First-principles data

SCAN+rVV10 gives Mn2O3 (R-3) a net magnetic moment of 1.60 μB per atom. mBEEF predicts that NiAsO₂ (No. 1) (ferromagnetic) has a net magnetic moment of 0.25 μB per atom. AM05 gives Fe2Te3 (R-3) a net magnetic moment of 0.45 μB per atom. r2SCAN+rVV10 gives MnCl₃ (manganese(III) chloride) (No. 148) a net magnetic moment of 1.00 μB per atom. rVV10 gives PbFe₄As₁₀O₂₂ (No. 2) (-0.5% (001) biaxial strain) (remark: not the ground state) a net magnetic moment of 0.54 μB per atom. GGA-PBEsol predicts that MgY₂Ni₉ intermetallic (No. 160) (+0.75% (101̄0) biaxial strain) has a net magnetic moment of 0.13 μB per atom. r²SCAN gives the chromium silver phosphide CrAg₅P (No. 123) (using the CrPd₅P cell parameters) a net magnetic moment of 0.64 μB per atom. HSE06 gives the cadmium tungsten vanadium nitride Cd₂WVN₄ (No. 187) a net magnetic moment of 0.14 μB per atom. r²SCAN predicts that MnCoGa intermetallic (No. 107) has a net magnetic moment of 1.67 μB per atom. GGA-PBEsol predicts that Sr2FeCuO4 (C2/m) (at 3 GPa) has a net magnetic moment of 0.00 μB per atom. v2-sregTM predicts that MnSn2 (I4/mcm) (+2.4% uniaxial strain along [001]) has a net magnetic moment of 0.74 μB per atom. GGA-PBEsol predicts that Mn2Ge (P63/mmc) has a net magnetic moment of 1.40 μB per atom. HSE06 gives the europium copper phosphide EuCu₄P₃ (No. 123) a net magnetic moment of 0.86 μB per atom. PBEsol+SOC gives C₂H₄N₂NiO₄ (No. 14) (remark: not the ground state) a net magnetic moment of 0.15 μB per atom. GGA-PBEsol gives the strontium erbium platinum silicide Sr₂ErPt₄Si₃ (No. 115) a net magnetic moment of 0.26 μB per atom. WC gives the cobalt chromium gallium oxide Co₂CrGaO₆ (No. 146) (-0.8% (0001) biaxial strain) a net magnetic moment of 0.30 μB per atom. r²SCAN predicts that MnCo₂Pb intermetallic (No. 225) (+1.5% strain along [001], no Poisson relaxation) has a net magnetic moment of 1.41 μB per atom. GGA-PBEsol gives Fe₈Ag intermetallic (No. 139) a net magnetic moment of 2.16 μB per atom. TM gives BaCuCrAs2 (I-4m2) (spins up-up-down) a net magnetic moment of 0.16 μB per atom. GGA-PBEsol predicts that the silver chromium niobium sulfide Ag₂Cr₃NbS₈ (No. 166) (120-degree spin ordering) has a net magnetic moment of 0.00 μB per atom. As measured, Mn4N (Pm-3m) has a saturation moment per atom of 0.234 μB (ε, 77 K). HSE06 gives Mn₄N (tetramanganese nitride) (No. 221) a net magnetic moment of 3.07 μB per atom. HSE06 predicts that MnCo₂Mg₃ intermetallic (No. 123) has a net magnetic moment of 1.34 μB per atom. HSE06 predicts that MnNi₂Mg₃ intermetallic (No. 123) (remark: not the ground state; doubtful: it relaxed to a cell whose proportions differ from the given one's by over 8%) has a net magnetic moment of 0.12 μB per atom. r²SCAN predicts that Fe₄Pt₄Ni intermetallic (No. 139) (at 8 GPa) has a net magnetic moment of 1.60 μB per atom. r2SCAN+rVV10 predicts that the hafnium tin vanadium sulfide Hf₂SnV₂S₁₀ (No. 164) has a net magnetic moment of 0.14 μB per atom. r²SCAN predicts that the titanium vanadium aluminum carbide Ti₅VAlC₃ (No. 160) (uniaxially strained by -1% along [0001]) has a net magnetic moment of 0.10 μB per atom. In experiments on FeCo2Ga (Fm-3m) at ambient pressure, the saturation moment per atom is 1.292 μB. LDA predicts that Heusler FeCo₂Ga (at 6 GPa) has a net magnetic moment of 1.21 μB per atom. BEEF-vdW gives V₂Ir₅Mn intermetallic (No. 38) (using the Ta₂Ir₅Mn cell parameters) a net magnetic moment of 0.29 μB per atom. HISS predicts that the potassium neptunium selenide KNp₂Se₆ (No. 71) has a net magnetic moment of 0.67 μB per atom. GGA-PBEsol gives Mn2Cu9Sb (P4/mmm) (at 3 GPa) a net magnetic moment of 0.68 μB per atom. r²SCAN predicts that Ti2Co4CuRh (P4/mmm) (at 10 GPa) (remark: doubtful) has a net magnetic moment of 0.46 μB per atom. r²SCAN predicts that Au₃CoIn₂ intermetallic (No. 156) has a net magnetic moment of 0.28 μB per atom.